First-principles data

Crystal & Symmetry & Case & Method & Remark & Result & experiment \\
\hline
Cs2Cd2SSe2 & C2/m & +1% biaxial strain in the (100) plane & HSE & - & cell parameter a 14.52 angstrom; cell parameter along the b axis 4.498 angstrom; unit-cell parameter c 8.901 angstrom; calculated density 4.644 g/cc; mean NN distance 2.817 angstrom; shortest S–neighbor distance in the first coordination shell 2.490 angstrom & - \\
HfPtS6Zr & P3m1 & biaxially strained by +0.75% in the (0001) plane & rVV10 & - & theoretical direct band gap 1.146 eV & - \\
O6Sc2Zn3 & R3m & - & HSE & - & theoretical band gap Eg 3.8 eV & - \\
MgZn4Se2Te3 & I-4m2 & on the lattice of MgCd4Se2Te3 & HISS & - & theoretical band gap Eg 1.9 eV & - \\
Be3S8Zn5 & P3m1 & - & GGA-PBEsol & - & elastic constant C13 48.41 GPa; elastic constant C33 174.5 GPa; elastic constant C44 35.60 GPa; Poisson's ratio (Voigt–Reuss–Hill average) 0.291; isotropic aggregate VP 6.155 km s⁻¹; polycrystalline transverse sound velocity 3.342 km s⁻¹ & - \\
Cu3Mg2Zn & R-3m & - & r²SCAN & - & intrinsic resistivity at 300 K 5 uOhm cm & - \\
PtSe2 & Fd-3m & keeping the PtS2 lattice & GGA-PBEsol & - & theoretical band gap Eg 0.2 eV & PtSe2 (1T, P-3m1): band gap = 0.62 eV (film, bilayer, scanning tunneling spectroscopy) \\
D019 Ir3Mo & - & - & HSE & - & formation energy per atom -0.4 eV atom⁻¹ & - \\
CoPt8 & I4/mmm & +1.5% biaxial strain in the (001) plane, other dimensions held & r²SCAN & - & mean NN distance 2.750 angstrom; shortest Pt–neighbor distance in the first coordination shell 2.735 angstrom; maximum first-shell bond length around platinum 2.881 angstrom & - \\
CsSnTe3 & P-1 & - & GGA-PBEsol & - & compression modulus 12 GPa & - \\
Zr6Si2P & P-62m & - & GGA-PBEsol & - & density of states N(E) averaged over approximately EF ± 0.2 eV 0.329 states/eV per atom; G_Hill 81.43 GPa; polycrystalline Young's modulus (Hill) 205.1 GPa; elastic constant C11 250.9 GPa; elastic constant C12 87.19 GPa; elastic constant C13 97.92 GPa & - \\
AuSb2Sn & Cmmm & - & LDA & - & formation energy per atom -0.1 eV atom⁻¹ & - \\
ordered Cd0.5Zn0.5GeO2 & Pm & - & r²SCAN & doubtful & effective mass of electrons 0.66 mₑ & - \\
CPbSi8 & R3m & - & rev-vdW-DF2 & doubtful: it includes the strain energy of another functional's geometry & formation energy per atom 0.4 eV atom⁻¹ & - \\
AgGaTe2 & I-42d & +3% biaxial strain in the (110) plane & HSE & - & theoretical direct band gap 1.046 eV; energy relative to the unstrained structure 13.25 meV atom⁻¹; mean in-plane stress σ∥ (positive = tensile) 2.234 GPa & unstrained AgGaTe2 (chalcopyrite, I-42d): band gap = 1.32 eV (298 K, direct) \\
SrHg2Al2 & I4/mmm & - & GGA-PBEsol & - & cell volume per atom 23 A^3/atom & - \\
HfPtS8Ti2 & C2/m & - & SevenNet-0 (machine-learned potential) & - & G_Hill 17.10 GPa; polycrystalline Young's modulus (Hill) 44.38 GPa; Poisson's ratio (Voigt–Reuss–Hill average) 0.298; isotropic aggregate VP 3.484 km s⁻¹; polycrystalline transverse sound velocity 1.870 km s⁻¹; θD from the mean sound velocity 227.0 K & - \\
BaHfP2O8 & P-3m1 & -1.5% biaxial strain in the (0001) plane & GGA-PBEsol & - & cell volume per atom 15 A^3/atom & - \\
CeIn3Pt & I4mm & - & PBEsol+SOC & - & magnetic moment 0.1 μ_B/atom & - \\
La2NaO6Ta & P2_1/c & +2% axial strain in the [100] direction & HISS & - & theoretical band gap Eg 6.5 eV & - \\
C2GeNb4Sb & P-6m2 & - & r²SCAN & - & e-ph resistivity at room temperature (I ∥ ab) 39.92 uOhm cm; phonon resistivity ρph parallel to c at room temperature 31.68 uOhm cm; dimensionless electron–phonon coupling λel-ph 0.749; mean free path le of conduction electrons at room temperature 3.920 nm & - \\
ordered Ba0.5Sr0.5In2S2Se2 & C222 & at 4 GPa & r²SCAN & without LO-TO splitting & highest-frequency Γ mode without LO–TO splitting 366 cm^-1 & - \\
HfSeH2 & Pmn21 & -1% uniaxial strain along [100] & GGA-PBEsol & - & cell volume per atom 12 A^3/atom & - \\
CdZn3Te4 & P-4m2 & +0.8% biaxial strain in the (001) plane & Stillinger-Weber (force field) & - & cell volume per atom 30 A^3/atom & - \\
ordered Ti4FeZn0.5Cd0.5 & I4/mmm & +1.5% axial strain in the [001] direction & GGA-PBEsol & - & density of states N(E) averaged over approximately EF ± 0.4 eV 0.818 states/eV per atom; energy relative to the unstrained structure 1.129 meV atom⁻¹; σ_uniaxial (tensile > 0) 1.463 GPa & - \\
D022 TaPd3 & I4/mmm & - & SevenNet-l3i5 (machine-learned potential) & - & formation energy per atom -0.5 eV atom⁻¹ & formation enthalpy = -144.4 kJ/mol (direct synthesis calorimetry at 1473 K) \\
TiRu7 & Fmm2 & - & GGA-PBEsol & - & cell volume per atom 14 A^3/atom & - \\
Cu2InScSe3S & P1 & - & GGA-PBEsol & without LO-TO splitting & highest-frequency Γ mode without LO–TO splitting 346 cm^-1 & - \\
TiIr7 & Fm-3m & +1% biaxial strain in the (001) plane & GGA-PBEsol & without LO-TO splitting & highest-frequency Γ mode without LO–TO splitting 210 cm^-1 & - \\
SbGaS3 & R3c & - & WC & doubtful & effective mass of electrons 0.72 mₑ & - \\
Cu2S2SeSi & Imm2 & - & r²SCAN & - & wavenumber of the lowest-lying optical phonon at the Brillouin zone centre (negative if imaginary) 72.30 cm^-1; orientation-averaged phonon thermal conductivity at room temperature 5.053 W/(m·K); isotopically pure lattice thermal conductivity κ_pure at room temperature, averaged over x, y and z 5.112 W/(m·K) & - \\
Cu2Nb & I4/mmm & keeping the NbPt2 lattice & PET-OMat-S (machine-learned potential) & without LO-TO splitting & highest-frequency Γ mode without LO–TO splitting 190 cm^-1 & - \\